Computed values

With HSE06, we obtain for wurtzite-derived Zn3WN4 a theoretical smallest direct gap of 4.04 eV, a crystallographic density Dx of 7.36 g/cm^3 and a signed distance to the hull of all other phases (positive above) of -126 meV atom⁻¹. With AMSET (on r2SCAN's bands), we obtain for monoclinic BaSF (C2/m) a μe in the photodiode of 2.0 cm²/(V s) and a mobility μp of holes in the photodiode material of 1.2 cm²/(V s). Calculations on tetragonal ScMg8 (I4/mmm) with r2SCAN yield a magnetic moment of 0.0 Bohr magnetons per atom. With r2SCAN+rVV10, we obtain for orthorhombic NaPb4S5 (Immm) a magnetic moment of 0.0 Bohr magnetons per atom. Calculations on Li4Fe2Si3O10 (C2/c) with HSE06, on the structure from r2SCAN+U yield a high-frequency relative permittivity of 2.78. With r2SCAN, we obtain for the (01-18) face of rhombohedral Ti3C2 (R-3m) a surface energy of 2.0 J m⁻². Calculations on orthorhombic CaAgSb (Pnma) with r2SCAN yield a K0 of 56 GPa. With HSE06, we obtain for trigonal Y2HgO4 (P-3m1) a theoretical electronic band gap of 3.6 eV. Calculations on cubic K2ZrTeO6 (Fm-3m) with r2SCAN+rVV10 yield a largest longitudinal-mode acousto-optic figure of merit of 1.76 10⁻¹⁵ s³/kg, a maximum Brillouin figure of merit n⁷p²/(ρv) of 32.6 10⁻⁹ m² s/kg, a pressure coefficient of the mean refractive index of -2.70 10⁻³ per GPa and a stress-optical constant C_max of 4.43 per TPa. With r2SCAN+U, we obtain for orthorhombic InMoO4 (Cmmm) (remark: the magnetic order is undecided) a magnetic moment of 0.2 Bohr magnetons per atom. With HSEsol, we obtain for tetragonal In2GeSe (I-42d) a formation energy from the elements of -0.3 eV atom⁻¹. Calculations on monoclinic CaV2O6 (C2/m) with HSE06 yield a theoretical smallest direct gap of 4.53 eV. Calculations on cubic ordered In0.25Al0.75As (P-43m) with r2SCAN with the gap of HSE06, with independent particles yield a 365 nm k value of the film of 0.86 and a film n at 365 nm of 4.07. With r2SCAN, we obtain for the (010) face of orthorhombic CaPtZn2 (Cmcm) a surface energy of 0.8 J m⁻². With r2SCAN, we obtain for the (021) surface of Ca2Ge3O8 (C2/m) a surface energy of 1.0 J m⁻². Calculations on orthorhombic HfWSi (Pnma) with r2SCAN, from the optical spectrum yield a plasma frequency of the conduction electrons of 3.37 eV. With HSE06, we obtain for tetragonal Ga2BiP (I-42d) (carriers: holes) a HSE06 hole effective mass along the lightest direction of 0.17 mₑ, a largest principal hole effective mass (HSE06) of 0.37 mₑ, an assured hole DOS mass mdh calculated with the HSE06 hybrid functional of 0.24 mₑ, a hole Fermi surface complexity factor (HSE06) of 0.8, an assured Nv*K* for holes (HSE06) of 0.8 and a min[E_VB1(k) − E_VB2(k)] for the top two valence bands near the VBM (HSE06) of 0.13 eV. With r2SCAN, we obtain for hexagonal Ti2Ge (P-62m) a K0 of 141 GPa. Calculations on tetragonal LiCa2CuN2 (P4_2/mnm) with r2SCAN yield an ε∞ (r2SCAN) of 6.70. Calculations on orthorhombic Sm3AlO6 (Cmc2_1) with r2SCAN (remark: 4f moments left out) yield a magnetic moment of 0.0 Bohr magnetons per atom. In the lab, TaS2 (P63/mmc) shows a density of 6.86 g/cm³ (hexagonal). Calculations on 2H-TaS2 (P6_3/mmc) with optB86b-vdW yield a crystallographic density Dx of 7.09 g/cm^3, a signed distance to the hull of all other phases (positive above) of -8 meV atom⁻¹ and a DOS(EF) of 0.79 per eV per atom. With Boltzmann equation in r2SCAN, we obtain for tetragonal Zn3BeO4 (I-42m) a r2SCAN BTE coherent share of κ_lat at 300 K of 0.90 %, a max-to-min anisotropy ratio of the phonon thermal conductivity at 300 K from r²SCAN BTE calculations of 1.10, a lowest directional κL at 300 K (r2SCAN, phonon BTE) of 21.60 W m⁻¹ K⁻¹, an average phonon linewidth-to-frequency ratio at 300 K from the Boltzmann transport equation with r2SCAN of 0.90 % and a directionally averaged lattice contribution to the thermal conductivity at 300 K (DFT, r2SCAN) of 23.0 W m⁻¹ K⁻¹. With r2SCAN's bands fitted to HSE06's (with spin-orbit coupling), we obtain for zinc-blende CdTe (F-43m) (temperature: 600, bands: hse06, carriers: electrons, doping: 19) an Eg used (HSE06+SOC) of 1.28 eV. With PBEsol, we obtain for tetragonal ScHf2Sb (P4_2/mmc) an average volume per atom of 21 Å³/atom. With r2SCAN+D4, we obtain for Bi4GeSe4 (P-3m1) a crystallographic density Dx of 7.75 g/cm^3, a signed distance to the hull of all other phases (positive above) of 63 meV atom⁻¹ and a DOS(EF) of 0.07 per eV per atom. Calculations on cubic ordered Hf0.25Ti0.75N (Pm-3m) with r2SCAN yield a magnetic moment of 0.0 Bohr magnetons per atom. Measurements on ThNF (R-3m) find a band gap of 3.0 eV (approximate experimental value). With G0W0 with spin-orbit coupling, we obtain for rhombohedral ThNF (R-3m) a theoretical electronic band gap of 3.8 eV. With r2SCANh, we obtain for orthorhombic InAl2N3 (Cmc2_1) a theoretical electronic band gap of 2.7 eV. Calculations on chalcopyrite CuAlTe2 with r2SCANh yield an average volume per atom of 27 Å³/atom. Calculations on monoclinic NaTaO3 (C2/m) with r2SCAN+U yield a K0 of 87 GPa. Calculations on Rb2TcCl6 (Fm-3m) with r2SCAN+rVV10 yield a K0 of 19 GPa. Calculations on the (110) face of cubic Sc2MnH6 (Fm-3m) with r2SCAN yield a surface energy of 1.0 J m⁻².